Computed values

1. V5Ti in Cmmm: MACE-MPA-0 (machine-learned potential) (remark: without LO-TO splitting) highest Γ-point phonon frequency 243 cm^-1
2. Al15La3Si5O37 in Cc: PBEsol (remark: doubtful: the cell isn't fully relaxed; without LO-TO splitting) highest Γ-point phonon frequency 1032 cm^-1
3. CuCaSr4 in P4/mmm: HSE06 (remark: without LO-TO splitting) highest Γ-point phonon frequency 127 cm^-1
4. ZrSi5C6 in P-4m2: GFN1-xTB (tight binding) (remark: without LO-TO splitting) highest Γ-point phonon frequency 738 cm^-1
5. InTaF6 in R-3: PBEsol (remark: without LO-TO splitting) highest Γ-point phonon frequency 672 cm^-1
6. CoTiY2Si2 in P-4m2: PET-OMat-S (machine-learned potential) (remark: without LO-TO splitting) highest Γ-point phonon frequency 373 cm^-1
7. MgSr2BN3 in P4/mmm: MACE-MPA-0 (machine-learned potential) (remark: without LO-TO splitting) highest Γ-point phonon frequency 1753 cm^-1
8. antifluorite dimagnesium silicide, +2.4% axial strain in the [111] direction: optB88-vdW (remark: without LO-TO splitting) highest Γ-point phonon frequency 276 cm^-1; vs experimental value: unstrained Mg2Si (Fm-3m): highest zone-centre phonon 266.9 cm⁻¹ (300 K, infrared-active TO mode)